DFT results

GGA-PBEsol predicts that Na4AgF3Br2 in Immm (-2% [010] uniaxial strain) has a mean atomic volume of 18 Å^3/atom.
SevenNet-l3i5 (machine-learned potential) predicts that LuTiSeO6 in P312 (P = 4 GPa) has a mean atomic volume of 12 Å^3/atom.
SevenNet-l3i5 (machine-learned potential) predicts that MgGeO3 in R32 has a mean atomic volume of 10 Å^3/atom. Measurements on MgGeO3 (C2/c) find a volume of 10.88 Å³/atom (293 K, diffraction).
PET-OMat-S (machine-learned potential) gives alpha-CdSO4 (+1% (100) biaxial strain) a mean atomic volume of 13 Å^3/atom. Experiment gives unstrained CdSO4 (Pmn21) a volume of 12.12 Å³/atom (diffraction).
GGA-PBEsol gives beta-Sb2O3 (+4.5% (001) biaxial strain) a mean atomic volume of 18 Å^3/atom. Measurements on unstrained Sb2O3 (Pccn) find a volume of 16.56 Å³/atom (diffraction).
GGA-PBE gives Ga2PN in P-4m2 a mean atomic volume of 16 Å^3/atom.
GGA-PBE predicts that LaNiBN in P4/nmm (-1.5% (100) biaxial strain) has a mean atomic volume of 13 Å^3/atom. Measurements on unstrained LaNiBN (P4/nmm) find a volume of 13.29 Å³/atom (diffraction).
MACE-MPA-0 (machine-learned potential) gives W3Pt2Al4 in C222 a mean atomic volume of 15 Å^3/atom.
GGA-PBEsol predicts that Ru4RhCo3 in Pmm2 has a mean atomic volume of 12 Å^3/atom.
GGA-PBEsol predicts that Sn4GeSi7 in Cm (-1% [010] uniaxial strain) has a mean atomic volume of 25 Å^3/atom.
optB88-vdW gives Mo3TaS8 in P-6m2 a mean atomic volume of 19 Å^3/atom.
GGA-PBEsol predicts that tetragonal BaTiO3 in P4mm (+2% (001) biaxial strain) has a mean atomic volume of 13 Å^3/atom. As measured, unstrained BaTiO3 (P4mm) has a volume of 12.85 Å³/atom (diffraction).